{"formula": "AgKSe", "sg": "P6_3/mmc, no. 194", "xc": "HSE06 hybrid DFT", "computed lowest direct bandgap [eV]": 1.048}
{"formula": "AlIn2ScN4", "sg": "R-3m, no. 166", "case": "at 8 GPa", "xc": "MGGAC", "computed lowest direct bandgap [eV]": 2.917}
{"formula": "Sb4S5", "sg": "P2_1, no. 4", "case": "at 1 GPa", "xc": "HSE06+D3(BJ)", "computed lowest direct bandgap [eV]": 2.026}
{"formula": "Mg2NaCsSb2", "sg": "P-3m1, no. 164", "xc": "sX-LDA", "computed lowest direct bandgap [eV]": 1.467}
{"formula": "YFI2", "sg": "P6_3/mmc, no. 194", "xc": "B3PW91", "computed lowest direct bandgap [eV]": 3.979}
{"formula": "HfSe2", "sg": "R-3m", "case": "-1.5% biaxial strain in the (0001) plane", "xc": "r2SCAN+D3(BJ)", "computed lowest direct bandgap [eV]": 1.706, "expt.": "unstrained HfSe2 (1T, P-3m1): smallest direct gap 2.02 eV (reflectivity)"}
{"formula": "SnPtScLi", "sg": "F-43m, no. 216", "case": "+3% biaxial strain in the (001) plane", "xc": "HSEsol", "computed lowest direct bandgap [eV]": 1.578}
{"formula": "ZnCdCa2O4", "sg": "I-42m, no. 121", "xc": "DFT-LDA", "computed lowest direct bandgap [eV]": 1.704}
{"formula": "GaInPAs", "sg": "P3m1, no. 156", "xc": "HSE06 hybrid DFT", "computed lowest direct bandgap [eV]": 1.107}
{"formula": "Pb5SrTe6", "sg": "C2/m, no. 12", "case": "+1.5% biaxial strain in the (010) plane", "xc": "r2SCAN meta-GGA", "computed lowest direct bandgap [eV]": 1.425}
{"formula": "3R-MoSSe", "sg": "R3m, no. 160", "xc": "GFN1-xTB (tight binding)", "remark": "doubtful: it relaxed to a cell whose proportions differ from the given one's by over 8%", "computed lowest direct bandgap [eV]": 1.303}
{"formula": "zinc-blende aluminum phosphide", "case": "-1.6% biaxial strain in the (111) plane", "xc": "r2SCANh", "computed lowest direct bandgap [eV]": 4.493, "expt.": "unstrained AlP (F-43m): smallest direct gap 3.6 eV (298 K)"}
{"formula": "LiNaS", "sg": "F-43m, no. 216", "xc": "DFT (PBEsol)", "computed lowest direct bandgap [eV]": 3.048}
{"formula": "SnGaInSrO6", "sg": "R3, no. 146", "xc": "GW (G0W0 from r2SCAN)", "computed lowest direct bandgap [eV]": 3.693}
{"formula": "BiInY2O7", "sg": "Ama2, no. 40", "xc": "HSE06 hybrid DFT", "computed lowest direct bandgap [eV]": 2.871}
{"formula": "GaCl", "sg": "C2/m", "case": "+1.2% shear strain between [100] and [010]", "xc": "HSE06+D3", "computed lowest direct bandgap [eV]": 1.468, "strain-induced change in total energy [meV atom⁻¹]": 0.191, "shear stress σ_s [GPa]": 0.175}
{"formula": "Cd3BeS2Se2", "sg": "R3m, no. 160", "case": "+1% biaxial strain in the (10-10) plane", "xc": "DFT (PBEsol)", "computed lowest direct bandgap [eV]": 0.714}
{"formula": "Sn3Te2I2", "sg": "C2/m", "xc": "HSE06 hybrid DFT", "computed lowest direct bandgap [eV]": 0.968}
{"formula": "La2Cs2SSe3", "sg": "P3m1, no. 156", "case": "+1.5% biaxial strain in the (0001) plane", "xc": "HSE06 hybrid DFT", "computed lowest direct bandgap [eV]": 3.430}
{"formula": "CaGe4O9", "sg": "C2, no. 5", "case": "+1% biaxial strain in the (010) plane", "xc": "r2SCAN+D3(BJ)-ATM", "computed lowest direct bandgap [eV]": 3.936}
{"formula": "Cd2RaSb2", "sg": "P-3m1, no. 164", "case": "at 6 GPa", "xc": "HSE06 hybrid DFT", "computed lowest direct bandgap [eV]": 0.828}
{"formula": "RbNa2SbO4", "sg": "I-42m", "case": "+3% biaxial strain in the (001) plane, other dimensions held", "xc": "HISS", "computed lowest direct bandgap [eV]": 5.220}
{"formula": "KRbS5", "sg": "Cm, no. 8", "xc": "HSE06 hybrid DFT", "computed lowest direct bandgap [eV]": 2.638}
{"formula": "Al5As4Sb", "sg": "I-4m2, no. 119", "case": "-0.5% uniaxial strain along [001]", "xc": "rSCAN", "computed lowest direct bandgap [eV]": 1.500}